DFT results

- CuPt-ordered In2PAs in R3m: PET-OMat-S+D3(BJ) (machine-learned potential) volume 27.0 Å^3/atom
- CdHgS2 in P3m1, +1.6% biaxial strain in the (10-10) plane: PBEsol volume 25.5 Å^3/atom
- laurite (RuS2), -1.5% uniaxial strain along [111]: PET-OMAD-S (machine-learned potential) volume 14.4 Å^3/atom [experiment: unstrained RuS2 (Pa-3): volume = 14.72 Å³/atom (diffraction)]
- monoclinic GeTi2O6 in C2, No. 5: PBE (remark: doubtful) theoretical band gap E_g 3.75 eV
- FeGa2 in P4/mmm: r2SCAN total magnetic moment per atom 0.78 Bohr magnetons per atom
- PtSnO2 in R-3m: PBEsol density 9.891 g/cm^3, mean NN distance 2.065 Å, a 3.263 Å, c lattice constant 18.89 Å, avg. NN distance at the Sn site (6 neighbors) 2.195 Å
- monoclinic ZrPtS4 in P2/m, No. 10, -3% biaxial strain in the (100) plane: rSCAN theoretical minimum direct band gap 0.943 eV
- Fe6PtNi in P4/mmm: PBEsol total magnetic moment per atom 2.12 Bohr magnetons per atom